## In2AlP2As (P3m1)
PBEsol results
polycrystalline transverse sound velocity: 2.736 km s⁻¹
Debye temperature derived from elastic moduli: 312.7 K

## ordered Ga₀.₅Al₀.₅Sb (P4̄m2)
PBEsol results
polycrystalline transverse sound velocity: 2.480 km s⁻¹
Debye temperature derived from elastic moduli: 267.3 K

## CaSrSn2O6 (Fm-3m)
PBEsol results
polycrystalline transverse sound velocity: 3.973 km s⁻¹
Debye temperature derived from elastic moduli: 556.6 K

## TiAs (Fm3̄m)
LDA results
polycrystalline transverse sound velocity: 3.437 km s⁻¹
Debye temperature derived from elastic moduli: 448.6 K

## LiPSe₂ (P4/mmm)
WC results
polycrystalline transverse sound velocity: 3.000 km s⁻¹
Debye temperature derived from elastic moduli: 377.4 K

## Sc₄YInN₆ (Pm)
PBEsol results
polycrystalline transverse sound velocity: 4.995 km s⁻¹
Debye temperature derived from elastic moduli: 720.3 K

## Rb4HCl3 (Imma)
PET-OMat-S (machine-learned potential) results
polycrystalline transverse sound velocity: 1.720 km s⁻¹
Debye temperature derived from elastic moduli: 172.6 K

## CdIn₂Se₂Te₂ (C2)
PBEsol+D3(BJ) results
polycrystalline transverse sound velocity: 1.651 km s⁻¹
Debye temperature derived from elastic moduli: 176.7 K

## ScGaAl₂N₄ (Cm)
PBEsol results
polycrystalline transverse sound velocity: 4.434 km s⁻¹
Debye temperature derived from elastic moduli: 651.9 K

## Ga₃P₂As (Imm2)
PBEsol results
polycrystalline transverse sound velocity: 3.297 km s⁻¹
Debye temperature derived from elastic moduli: 395.2 K

## K2TaNbO6 (Fm-3m)
PBEsol results
polycrystalline transverse sound velocity: 4.595 km s⁻¹
Debye temperature derived from elastic moduli: 650.4 K

## TaW (Cmmm)
r²SCAN results
polycrystalline transverse sound velocity: 1.976 km s⁻¹
Debye temperature derived from elastic moduli: 259.2 K

## Sb (Im-3m)
PBE results
polycrystalline transverse sound velocity: 1.650 km s⁻¹
Debye temperature derived from elastic moduli: 181.9 K
lab value: Sb (R-3m): transverse speed of sound = 1800 m/s (295 K); Sb (rhombohedral, R-3m): Debye temperature = 201 K (mean characteristic temperature)

## Ga2BP3 (P3m1)
r²SCAN results
polycrystalline transverse sound velocity: 4.184 km s⁻¹
Debye temperature derived from elastic moduli: 530.6 K

## GaAs (R3̄m)
PET-MAD-S 1.6 (machine-learned potential) results
polycrystalline transverse sound velocity: 2.675 km s⁻¹
Debye temperature derived from elastic moduli: 310.9 K
lab value: GaAs (F-43m): transverse speed of sound = 3.35 km/s (single crystal, 300 K, piezoelectrically active shear mode), Debye temperature = 360 K (300 K)

## Sn2GeSiO8 (P2/m)
r2SCAN+D3(BJ) results
polycrystalline transverse sound velocity: 4.514 km s⁻¹
Debye temperature derived from elastic moduli: 690.6 K

## TiSi2C3 (Cmc21)
PBEsol results
polycrystalline transverse sound velocity: 5.193 km s⁻¹
Debye temperature derived from elastic moduli: 774.2 K

## InAl₂As₃ (Cmc2₁)
PBE results
polycrystalline transverse sound velocity: 2.795 km s⁻¹
Debye temperature derived from elastic moduli: 315.2 K

## ThGa (Cmcm), at the lattice parameters of ThAl
r²SCAN results
polycrystalline transverse sound velocity: 2.159 km s⁻¹
Debye temperature derived from elastic moduli: 237.8 K

## ordered Ta₀.₅Nb₀.₅Sb (P1), atomic ordering with P1 symmetry
PET-OMat-S+D3(BJ) (machine-learned potential) results
polycrystalline transverse sound velocity: 2.514 km s⁻¹
Debye temperature derived from elastic moduli: 304.1 K

## cubic BaSnO₃ (Pm3̄m)
PBEsol results
polycrystalline transverse sound velocity: 3.658 km s⁻¹
Debye temperature derived from elastic moduli: 500.5 K
lab value: transverse speed of sound = 3814 m/s (cubic, ceramic, about 95% dense, ultrasonic pulse-echo), Debye temperature = 497 K (cubic, single crystal, calorimetric)

## TiSi (Cmmm)
PBE results
polycrystalline transverse sound velocity: 3.314 km s⁻¹
Debye temperature derived from elastic moduli: 452.0 K

## cubic perovskite PbTiO₃, initial space group: Pm-3m
LDA results
polycrystalline transverse sound velocity: 3.510 km s⁻¹
Debye temperature derived from elastic moduli: 512.7 K
lab value: PbTiO3 (P4mm): Debye temperature = 337 K (polycrystal, calorimetric, specific heat)

## GaAl₂SbAs₂ (I4̄m2)
PBE results
polycrystalline transverse sound velocity: 2.875 km s⁻¹
Debye temperature derived from elastic moduli: 321.6 K

## GaAl2Sb3 (I-4m2)
PBEsol results
polycrystalline transverse sound velocity: 2.522 km s⁻¹
Debye temperature derived from elastic moduli: 271.6 K

## Al₃AsSb₂ (I4̄m2)
LDA results
polycrystalline transverse sound velocity: 2.790 km s⁻¹
Debye temperature derived from elastic moduli: 309.9 K

## MgGePb₂N₄ (Aem2)
PET-OMat-S (machine-learned potential) results
polycrystalline transverse sound velocity: 1.797 km s⁻¹
Debye temperature derived from elastic moduli: 241.1 K

## face-centered cubic Ru
PBEsol results
polycrystalline transverse sound velocity: 3.997 km s⁻¹
Debye temperature derived from elastic moduli: 556.9 K
lab value: Ru (P63/mmc): Debye temperature = 600 K (0 K); Ru (hcp, P63/mmc): transverse speed of sound = 3740 m/s

## ZrSe₂ (Pca2₁)
rVV10 results
polycrystalline transverse sound velocity: 2.312 km s⁻¹
Debye temperature derived from elastic moduli: 267.0 K

## In2PAs (Pmn21)
r²SCAN results
polycrystalline transverse sound velocity: 2.478 km s⁻¹
Debye temperature derived from elastic moduli: 274.0 K

## ordered Sn₀.₅Si₀.₅O₂ (Pnc2)
PBE results
polycrystalline transverse sound velocity: 2.727 km s⁻¹
Debye temperature derived from elastic moduli: 417.4 K

## open-framework Si (Si24)
PET-OMAD-S (machine-learned potential) results
polycrystalline transverse sound velocity: 4.476 km s⁻¹
Debye temperature derived from elastic moduli: 532.6 K
lab value: Si (Fd-3m): transverse speed of sound = 5.84 km/s, Debye temperature = 645 K (single crystal, 280 K)